DFT results

Task: estimate the rSCAN result for Hf$_{2}$MoIn (#123).
Answer: cell volume per atom 19.9 Å3/atom

Q: What does MACE-MPA-0 (machine-learned potential) give for Ta$_{8}$Si$_{3}$C (#89)?
A: The cell volume per atom is 15.5 Å3/atom.

Q: What does PET-OMat-S (machine-learned potential) give for ordered Zn$_{0.75}$Cd$_{0.25}$ (#166)?
A: The cell volume per atom is 17.4 Å3/atom.

Task: estimate the DFT (r2SCAN) result for CsCdBiCl$_{6}$ (#149).
Answer: cell volume per atom 36.4 Å3/atom

Q: What does DFT (LDA) give for TiTaC2 (R3m)?
A: The cell volume per atom is 10.5 Å3/atom.

Task: estimate the DFT (r2SCAN) result for YZn3 (Pm-3m).
Answer: cell volume per atom 18.9 Å3/atom
When YZn3 (Pnma) is measured, the volume is 18.62 Å³/atom (diffraction).

Q: What does DFT-PBEsol give for Co$_{4}$HfTiSi$_{4}$ (#65)?
A: The cell volume per atom is 12.7 Å3/atom.

Task: estimate the DFT (r2SCAN) result for CsLiAu$_{2}$F$_{8}$ (#44).
Answer: cell volume per atom 17.7 Å3/atom